{"compound": "Ga₄SSe₂Te", "space_group": "P3m1, No. 156", "system": "(0001) plane strained biaxially by -1.5%", "method": "LDA", "volume per atom [Å3/atom]": 23.8}
{"compound": "delafossite CuO₂Rh", "method": "PET-OMAD-S (machine-learned potential)", "volume per atom [Å3/atom]": 11.5, "experimental value": "volume = 11.71 Å³/atom (diffraction)"}
{"compound": "O₄SiSn", "space_group": "C2, No. 5", "method": "PBE", "volume per atom [Å3/atom]": 18.4}
{"compound": "Cr₂I₂OS", "space_group": "Pmm2, No. 25", "system": "under 3 GPa", "method": "r²SCAN+rVV10", "volume per atom [Å3/atom]": 21.5}
{"compound": "rock-salt NV", "method": "PET-OMat-S (machine-learned potential)", "volume per atom [Å3/atom]": 8.8, "experimental value": "volume = 8.79 Å³/atom (diffraction)"}
{"compound": "F₈GeSn", "space_group": "C2/m, No. 12", "method": "MACE-MPA-0+D3(BJ) (machine-learned potential)", "volume per atom [Å3/atom]": 13.8}
{"compound": "O₇ScSi₂Y", "space_group": "C2, No. 5", "system": "(001) plane strained biaxially by +2%", "method": "PBE", "volume per atom [Å3/atom]": 12.7}
{"compound": "body-centered cubic Rb", "method": "RPBE", "volume per atom [Å3/atom]": 100.7, "experimental value": "volume = 88.23 Å³/atom (77 K, diffraction)"}